First-principles data

ZrSn3S8 (space group P3m1) was studied in r2SCAN+D3(BJ), where its mean atomic volume equals 23.0 Å³/atom. Within PBEsol, Pt3Co (space group Pm-3m) (+1% biaxial strain in the (110) plane) is found to have a computed energy band gap of 0.00 eV. Within PBEsol, SrCaBi6 (space group Amm2) is found to have a density of states within about 0.4 eV of the Fermi energy of 0.500 states/eV per atom and an energy per atom referenced to the P4/mmm atomic arrangement of -0.161 meV atom⁻¹. Within WC, Hf3Si2GeN8 (space group Cm) (at 10 GPa) is found to have a computed Eg^dir of 0.787 eV. Within MN15, KScC2O6 (space group R-3) is found to have a computed Eg^dir of 7.999 eV and a median photon energy hν for optical transitions of 15.85 eV. Sc3VN4 (space group P2/c) was studied in HSE06, where its total magnetic moment per atom equals 0.00 μB/atom. Within HSE06, SnHg2S2Te (space group I4/mmm) (remark: doubtful: it includes the strain energy of another functional's geometry) is found to have an enthalpy of formation of -0.05 eV atom⁻¹. Within PBEsol, Sc4PtAu2Ga (space group R-3m) (on the lattice of Sc4PtCu2Ga) is found to have a bulk modulus B of 154 GPa. Within rev-vdW-DF2, Pt4TaS7Se3 (space group P3m1) is found to have a mean atomic volume of 19.6 Å³/atom. LaYAl2 (space group Fm-3m) was studied in PET-OMat-S (machine-learned potential), where its GH equals 33.55 GPa, its Young's modulus E in the Hill approximation equals 83.80 GPa, its structural energy difference relative to the P4/mmm form equals 6.89 meV atom⁻¹, its Hill-averaged Poisson ratio equals 0.249, its longitudinal wave velocity of the polycrystalline aggregate equals 4.669 km s⁻¹ and its polycrystalline shear wave velocity equals 2.700 km s⁻¹. Within r2SCAN, Pb2FeNbO6 (space group Fm-3m) (on the lattice of Pb2AlNbO6) is found to have a total magnetic moment per atom of 0.50 μB/atom. Within GLLB-SC, SiH8 (space group I-4m2) (remark: doubtful) is found to have an electron effective mass of 1.19 mₑ. Sn3Li2GeTe6 (space group C2/m) was studied in vdW-DF-cx, where its density of states within about 0.4 eV of the Fermi energy equals 0.364 states/eV per atom. Al3CoRh2 (space group P4/mmm) was studied in PBEsol, where its bulk modulus B equals 205 GPa. As measured, YF3 (Pnma) has a volume of 11.96 Å³/atom (diffraction). YF3 (space group P63/mmc) was studied in r2SCAN, where its mean atomic volume equals 11.5 Å³/atom. AgK2Cs3Sb2 (space group R-3m) (-3.6% biaxial strain in the (10-10) plane) was studied in MACE-MPA-0 (machine-learned potential), where its mean atomic volume equals 40.3 Å³/atom.